Task: estimate the DFT-r2SCAN result for La4O4SeS2 (Amm2).
Answer: pressure coefficient of the band gap dE_g/dP 13.3 meV/GPa, computed band gap volume deformation potential -1.11 eV, computed slope of the minimum direct gap vs. ln(V/V_0) -1.11 eV and bulk modulus 82.9 GPa

Task: estimate the DFT-r2SCAN result for ZnGeS₃O₁₂ (R3c).
Answer: pressure coefficient of the band gap dE_g/dP 169 meV/GPa, computed band gap volume deformation potential -10.9 eV, computed slope of the minimum direct gap vs. ln(V/V_0) -11.0 eV and bulk modulus 64.8 GPa

Q: What does r²SCAN+rVV10 give for C20H32Cl9In3P4 (P1)?
A: The pressure coefficient of the band gap dE_g/dP is 31.7 meV/GPa, the computed band gap volume deformation potential is -0.32 eV, the computed slope of the minimum direct gap vs. ln(V/V_0) is -0.31 eV and the bulk modulus is 10.0 GPa.

Task: estimate the r²SCAN+rVV10 result for C4H20FO4P (I41/a).
Answer: pressure coefficient of the band gap dE_g/dP 188 meV/GPa, computed band gap volume deformation potential -3.54 eV, computed slope of the minimum direct gap vs. ln(V/V_0) -3.89 eV and bulk modulus 18.9 GPa

Q: What does DFT-r2SCAN give for Ga₂SrSi₂O₈ feldspar?
A: The pressure coefficient of the band gap dE_g/dP is 37.1 meV/GPa, the computed band gap volume deformation potential is -3.10 eV, the computed slope of the minimum direct gap vs. ln(V/V_0) is -3.34 eV and the bulk modulus is 83.7 GPa.

Task: estimate the r²SCAN+U result for PdCoTeO₆ (P3̄1c).
Answer: pressure coefficient of the band gap dE_g/dP -4.5 meV/GPa, computed band gap volume deformation potential 0.62 eV, computed slope of the minimum direct gap vs. ln(V/V_0) 0.34 eV, logarithmic volume derivative of the magnetic moment 0.02 and bulk modulus 137 GPa

Task: estimate the DFT-r2SCAN result for GaMgAgF₆ (P3̄1c).
Answer: pressure coefficient of the band gap dE_g/dP -55.2 meV/GPa, computed band gap volume deformation potential 2.74 eV, computed slope of the minimum direct gap vs. ln(V/V_0) 2.74 eV and bulk modulus 49.7 GPa

Q: What does r²SCAN+rVV10 give for YAg3Te3 (R-3)?
A: The pressure coefficient of the band gap dE_g/dP is 6.6 meV/GPa, the computed band gap volume deformation potential is -0.28 eV, the computed slope of the minimum direct gap vs. ln(V/V_0) is -0.28 eV and the bulk modulus is 42.9 GPa.

Task: estimate the r²SCAN+U result for Sr3CoO5 (I4/mcm).
Answer: pressure coefficient of the band gap dE_g/dP -12.0 meV/GPa, computed band gap volume deformation potential 1.05 eV, computed slope of the minimum direct gap vs. ln(V/V_0) 1.21 eV, logarithmic volume derivative of the magnetic moment 0.07 and bulk modulus 87.1 GPa

Q: What does r²SCAN+rVV10 give for Rb2CuCl4 (Cmce)?
A: The pressure coefficient of the band gap dE_g/dP is -180 meV/GPa, the computed band gap volume deformation potential is 3.76 eV, the computed slope of the minimum direct gap vs. ln(V/V_0) is 4.01 eV, the logarithmic volume derivative of the magnetic moment is 0.12 and the bulk modulus is 20.9 GPa.

Task: estimate the r²SCAN+U result for AlFeMn₂O₆ (P1).
Answer: pressure coefficient of the band gap dE_g/dP -9.1 meV/GPa, computed band gap volume deformation potential 1.77 eV, computed slope of the minimum direct gap vs. ln(V/V_0) 1.90 eV, logarithmic volume derivative of the magnetic moment 0.27 and bulk modulus 195 GPa

Experiment gives Ge3N4 (Fd-3m) a bulk modulus of 254 GPa (room-temperature compression curve).
Task: estimate the DFT-r2SCAN result for germanium nitride (I4̄3d).
Answer: pressure coefficient of the band gap dE_g/dP 56.7 meV/GPa, computed band gap volume deformation potential -11.7 eV, computed slope of the minimum direct gap vs. ln(V/V_0) -11.3 eV and bulk modulus 206 GPa

Task: estimate the r²SCAN+U result for MoV₂CrO₆ (R3).
Answer: pressure coefficient of the band gap dE_g/dP -7.6 meV/GPa, computed band gap volume deformation potential 1.67 eV, computed slope of the minimum direct gap vs. ln(V/V_0) 2.14 eV, logarithmic volume derivative of the magnetic moment 0.36 and bulk modulus 218 GPa

Task: estimate the r²SCAN+rVV10 result for ThCaP₂ (R3̄m).
Answer: pressure coefficient of the band gap dE_g/dP -33.9 meV/GPa, computed band gap volume deformation potential 2.54 eV, computed slope of the minimum direct gap vs. ln(V/V_0) 2.77 eV and bulk modulus 74.9 GPa

Q: What does r²SCAN+U give for nickel metaborate (C2/c)?
A: The pressure coefficient of the band gap dE_g/dP is 21.4 meV/GPa, the computed band gap volume deformation potential is -4.44 eV, the computed slope of the minimum direct gap vs. ln(V/V_0) is -4.53 eV, the logarithmic volume derivative of the magnetic moment is -0.02 and the bulk modulus is 207 GPa.

Task: estimate the r²SCAN+U+rVV10 result for chromium pentafluoride (P2₁).
Answer: pressure coefficient of the band gap dE_g/dP -35.5 meV/GPa, computed band gap volume deformation potential 0.51 eV, computed slope of the minimum direct gap vs. ln(V/V_0) 0.49 eV, logarithmic volume derivative of the magnetic moment 0.00 and bulk modulus 14.3 GPa